When Mo$_2$BaO$_4$ in Imma, orthorhombic is calculated with HSE06, the formation energy is -1.9 eV/atom.
When In$_2$La$_3$ in Immm, orthorhombic is calculated with HSE06 (remark: without LO-TO splitting), the highest zone-center phonon is 148 cm-1.
When IrZnF$_6$ in R$\bar{3}$, rhombohedral is calculated with r2SCAN, the largest spin moment on one atom is 0.602 μB.
When ordered LaSe$_{0.75}$S$_{0.25}$At in Cm, monoclinic is calculated with HSE06+D3(BJ), the hole mass (harmonic mean over directions) is 0.502 m_e, the shear modulus (Hill average) is 11.62 GPa, the Young's modulus (Hill average) is 30.78 GPa, the highest zone-centre vibration of the computed cell is 252.0 cm⁻¹, the energy of mixing from LaSAt and LaSeAt in the R-3m structure is 5.271 meV/atom and the Poisson's ratio (Hill average) is 0.325.
Measurements on unstrained SiO2 (rutile (stishovite), P42/mnm) find a highest zone-centre phonon of 967 cm⁻¹ (Raman scattering). We ran r2SCAN on SiO2 in Cc (+1.6% biaxial strain in the (010) plane) (remark: without LO-TO splitting) and found that its highest zone-center phonon is 1248 cm-1.
When Rh3Sn in Pm-3m is calculated with SevenNet-0 (machine-learned potential), the bulk modulus is 198 GPa.
We ran PBEsol on CuPt$_2$W in P4/mmm, tetragonal and found that its elastic Debye temperature is 348.7 K.
We ran optB88-vdW on PdBaGe$_3$ in I4mm, tetragonal (at p = 2 GPa) and found that its lowest optical phonon at the zone centre (negative if imaginary) is 91.08 cm⁻¹.